Simulation summary

CuAu-type CuGaS2 by r²SCAN+rVV10 → formation energy -0.70 eV per atom
CaY6Mn5O18 in P1 by r²SCAN+U → formation energy -3.09 eV per atom
SiO2 in P6/mmm by r2SCAN → volume 15.8 Å³ per atom [experiment: SiO2 (P3121): volume 12.62 Å³/atom (diffraction)]
Ba13Au14As14(2-1-11) in P-3 by r2SCAN → work function 3.59 eV
NaAg2Y3F12(11-20) in P3 by r2SCAN → surface energy 0.67 J/m²
Nb2WCN2 in Amm2 by a learned potential, on a structure that the potential relaxed and DFT didn't → volume by a learned potential, on a structure that it relaxed and DFT didn't 10.58 Å³ per atom, formation energy by a learned potential, on a structure that it relaxed and DFT didn't -0.863 eV per atom, energy above rivals by a learned potential, on a structure that it relaxed and DFT didn't 50 meV per atom
Ti2ZnN in P-3m1 by revTPSS → calculated band gap 0.00 eV
BiMg2V3O12 in C2/c, element: O by r²SCAN+U → energy of a vacancy of O in a face 0.00 eV